DFT results

Si4O5N2/Si(001), O atom (bonded to 2 Si at 1.62 to 1.65 Å with an angle of 166°; 3.3 Å from the defect's centre; 0.6 Å into the amorphous Si4O5N2 from the interface) at a Si dangling bond (backed by three Si, a centre of the Pb family) with added F (charge 0; 0.9 Å into the Si from the interface) in a stack by r2SCAN ΔSCF on HSE06 geometries (remark: atoms' shifts narrowly missed their lab check; one small model of the interface) → O 1s chemical shift relative to the same atom in the absence of the defect -0.06 eV
gas-phase reaction GaCl2(NCO) → GaCl2 + NCO by r2SCAN-D4//PBE0-D3(BJ) (remark: not checked against measurements) → reaction enthalpy for bond cleavage at 298 K 383.7 kJ mol⁻¹
Heusler Ni2ZrIn by DFT-r2SCAN → length of lattice vector a 6.269 Å; vs expt.: a = 6.288 Å
gas-phase dissociative electron attachment e⁻ + Rh(acac)(CO) → Rh(CO) + acac⁻, acac: acetylacetonato by PBE0-D3(BJ)//ωB97X-D3(BJ) (remark: not checked against measurements) → thermodynamic energy threshold E_thr at 0 K 0.73 eV
polar orthorhombic (Pca21) ZrO2 with Sc on 6.25% of the cation sites and Nb on 6.25% of the cation sites, fully relaxed, single Zr28Sc2Nb2O64 SQS by r2SCAN+rVV10 → average Bader charge of Sc 2.14 e, average Bader charge of Zr 2.69 e, average Bader charge of Nb 2.88 e, average Bader charge of O -1.33 e
reaction 3 AlH(CH3)2(g) + CoCl2(g) → CoAl(s) + 2 AlH(CH3)Cl(g) + 1/2 H2(g) + 4 CH3(g) by optB88-vdW//rev-vdW-DF2 (remark: this method missed its lab check, putting depositions too far uphill) → electronic contribution to the reaction energy 1.83 eV, reaction free energy at 200 °C with each gas at 1 bar 0.27 eV, reaction free energy at 300 °C with each gas at 1 bar 0.01 eV, reaction free energy at 400 °C with each gas at 1 bar -0.25 eV
bare Mo(110), bis(ethylcyclopentadienyl)ruthenium adsorbed on a full inhibitor layer of acetylacetone (enol) (bound by Hacac → C5H7O2* + ½ H2; 3.3 per nm²), less one molecule per cell,, 1.54 nm² cell by r2SCAN+rVV10 → d_min(H_molecule–Mo_surface) 3.10 Å, vertical position of the precursor's Ru atom relative to the topmost non-hydrogen atom of the unperturbed layer, positive above 2.5 Å, Bader net charge of the adsorbate -0.01 e
TaN(100) (cubic, clean, distorted), surface Ta atom (bonded to 5 N, and to Cl of the adsorbate; 0.7 Å below the adsorbate-free surface's top heavy atom) beside intact adsorbed SiMe3Cl, θ = 0.65 nm⁻² by RPBE ΔSCF on r2SCAN+rVV10 geometries (remark: its lab check passed, but had no case like this; the thin slab distorts; the surface is metastable, as it has a lower form; the slab is probably too thin, so it may be 0.4 eV off; its calibration, in a metal, may not carry over; at best metastable, as a reacted form is lower) → tantalum 4f7/2 electron binding energy below the Fermi level after calibration against a single experimental peak 23.84 eV
CaSn3 (Pm-3m), structure optimized with r2SCAN by HSE06 + Boltzmann transport with a constant relaxation time (remark: the same calculation in r2SCAN missed its lab check on Hall coefficients for a constant mean free path; the lattice has imaginary phonons at 295 K in one or more functionals) → ordinary Hall coefficient R_0 in the weak-field limit at 295 K (negative for electron-like carriers) 4.53 ×10⁻¹⁰ m³/C
ferroelectric orthorhombic HfO2, Ir on the Hf site by DFT-HSE06 → shortest Ir–O bond length, q = +3 1.82 Å, magnitude of the Ir displacement from its lattice site for defect charge +3 0.09 Å, shortest Ir–O bond length, q = +2 1.85 Å, magnitude of the Ir displacement from its lattice site for defect charge +2 0.32 Å, shortest Ir–O bond length, q = +1 1.85 Å, magnitude of the Ir displacement from its lattice site for defect charge +1 0.32 Å
elementary step RhCl(CO)2* → Rh(CO)2* + Cl* on NH-covered Rh(111) with 4.0 preadsorbed NH per nm², surface cell area 1.01 nm² by rev-vdW-DF2 → Rh–Cl distance in the transition state, breaking bond 3.31 Å, imaginary frequency of the transition state (magnitude, rigid slab) 93 1/cm, transition-state net Bader charge of the adsorbate -0.60 e, ΔE_ZPE‡ for the forward reaction -0.01 eV
2H-WSe2, Mg interstitial by DD-RSH-CAM (remark: a further charge may be stable; a lower state may be missing; this method missed its lab check) → upper limit of the stable charge-state range 2 e, lowest stable defect charge state 0.00 e